Calculated properties

PET-MAD-S 1.6 (machine-learned potential) run on B2 CoGa (space group Pm-3m) finished: average volume per atom = 11.4 Å^3/atom; vs measured: volume 11.98 Å³/atom (diffraction)
SevenNet-0 (machine-learned potential) run on betaII-trilithium vanadate, [010] axis strained by +1.6%, remaining dimensions unchanged finished: elastic strain energy = 0.839 meV/atom, uniaxial stress (+ tensile, − compressive) = 1.502 GPa
PET-OMat-S (machine-learned potential) run on PtNi3Si8 (space group Cmmm) finished: shear modulus (VRH average) = 25.14 GPa, Hill-averaged Young's modulus = 71.20 GPa
PBE run on Al6ScInN8 (space group R-3m) finished: average electron effective mass = 0.71 mₑ
HSE06@PBE run on B3 zinc monoxide finished: calculated band-gap energy = 2.35 eV; vs measured: band gap 3.27 eV (zinc blende)
PBE run on Pb8C7Ge (space group P3m1), pressure: 2 GPa finished: density of states within about 0.4 eV of the Fermi energy = 0.185 states/eV per atom
PBE+D3(BJ) run on TiPtTe4 (space group P2/m) finished: density of states within about 0.2 eV of the Fermi energy = 0.585 states/eV per atom, spin polarization near EF = 19.98 %, maximum atom-resolved spin moment = 0.188 μ_B
PET-OMAD-S (machine-learned potential) run on B1 yttrium monoantimonide, pressure: 6 GPa finished: average volume per atom = 26.3 Å^3/atom; vs measured: YSb (Fm-3m) at ambient pressure: volume 29.28 Å³/atom (diffraction)
PBE run on Te2SeO9 (space group P-3m1), pressure: 12 GPa finished: volume change = -8.171 %
PBE+U run on Mg2Gd2Al (space group Fdd2) finished: average volume per atom = 26.4 Å^3/atom
PBE run on Cu3Ni2 (space group P4/mmm) finished: calculated density = 8.918 g/cm3, avg. NN distance rNN = 2.523 Å, lattice constant a = 2.525 Å, unit-cell parameter c = 17.99 Å, mean bond length between the Cu site and its 12 nearest neighbours = 2.536 Å
HSE06 run on tetragonal SrZrO3 (space group I4/mcm) finished: calculated band-gap energy = 5.31 eV
PBEsol run on PbCaHf2O6 (space group P4/mmm) finished: average electron effective mass = 0.62 mₑ
PW91 run on Cd7Si (space group P4/mmm) finished: calculated band-gap energy = 0.00 eV
PBEsol run on CoMgCr4O8 (space group F-43m) (remark: not the ground state) finished: magnetization M = 1.07 Bohr magnetons per atom
PBEsol run on FeTi2O3Se (space group Cm) finished: calculated density = 5.422 g/cm3, avg. NN distance rNN = 2.023 Å, lattice constant a = 11.00 Å, b-axis lattice constant = 3.108 Å, unit-cell parameter c = 5.376 Å, angle between the a and c axes of the conventional cell = 111.8 °